Q: What does DFT-LDA give for a thin (0001)-oriented layer of MgTiO$_{3}$ (magnesium titanium oxide) (with a thickness of about 9 Å)?
A: The calculated band gap is 3.61 eV.

Experimentally, bulk MgO (rock-salt, Fm-3m) has a band gap of 8.0 eV (approximate value).
Task: estimate the PBE0@PBE result for a (110)-oriented surface of MgO (magnesium oxide) (space group Fm$\bar{3}$m) (19.3 Å thick film).
Answer: calculated band gap 4.51 eV

Q: What does GLLB-SC give for MgZn$_{2}$S$_{2}$Se (space group I$\bar{4}$m2)?
A: The calculated band gap is 3.37 eV.

Measurements on ZnTe0.5Se0.5 (alloy, F-43m) find a band gap of 2.12 eV.
Q: What does HSE give for ordered ZnTe$_{0.5}$Se$_{0.5}$ (space group P$\bar{4}$m2)?
A: The calculated band gap is 1.86 eV.

Experiment gives SrHfO3 (cubic perovskite, Pm-3m) a band gap of 6.1 eV.
Task: estimate the mBJ result for tetragonal SrHfO$_{3}$ (space group I4/mcm).
Answer: calculated band gap 5.53 eV

Task: estimate the HSE06@PBE result for an ultrathin sheet of As$_{2}$Se$_{2}$S.
Answer: calculated band gap 2.26 eV

Q: What does GGA-PBE give for the ordered Ge$_{0.5}$Si$_{0.5}$O$_{2}$ (100) surface (space group Pmn2$_{1}$) (4.2 Å thick film)?
A: The calculated band gap is 0.30 eV.

When bulk Sn (Fd-3m) is measured, the band gap is 0 eV (at an unstated temperature).
Q: What does BLYP give for the face-centered cubic Sn (110) surface (5.1 Å thick film)?
A: The calculated band gap is 0.00 eV.

Q: What does DFT-LDA give for LaZnO$_{2}$ (lanthanum zinc oxide) (space group P4/mmm)?
A: The calculated band gap is 0.00 eV.

Task: estimate the GGA-PBEsol result for the Cr$_{2}$NCl (11$\bar{2}$0) surface (space group P3m1) (9.4 Å thick film) (remark: doubtful).
Answer: calculated band gap 0.00 eV

Task: estimate the HSE03 result for In$_{2}$GaAs$_{3}$ (indium gallium arsenide) (space group I$\bar{4}$m2).
Answer: calculated band gap 0.46 eV

Measurements on bulk Si (adamantine, Fd-3m) find a band gap of 1.12 eV (300 K).
Q: What does WC give for the β-tin Si (110) surface (16.9 Å thick film)?
A: The calculated band gap is 0.00 eV.

Task: estimate the PBE+D3(BJ) result for an ultrathin sheet of HfZrS$_{2}$Se$_{2}$ (space group Cm) (1-layer slab).
Answer: calculated band gap 0.61 eV

When bulk AlH3 (R-3c) is measured, the optical gap is 3.72 eV (powder, UV-vis diffuse reflectance absorption edge).
Q: What does r²SCAN give for a (010)-oriented surface of AlH$_{3}$ (aluminum hydride) (space group Pnnm) (11.1 Å thick film)?
A: The calculated band gap is 3.39 eV.

Task: estimate the GGA-PBE result for the (10-10) surface of AuCoAs2 (space group P-3m1) (13.3 Å film).
Answer: calculated band gap 0.00 eV

Task: estimate the GGA-PBE result for YTeF (space group P4/nmm).
Answer: calculated band gap 0.55 eV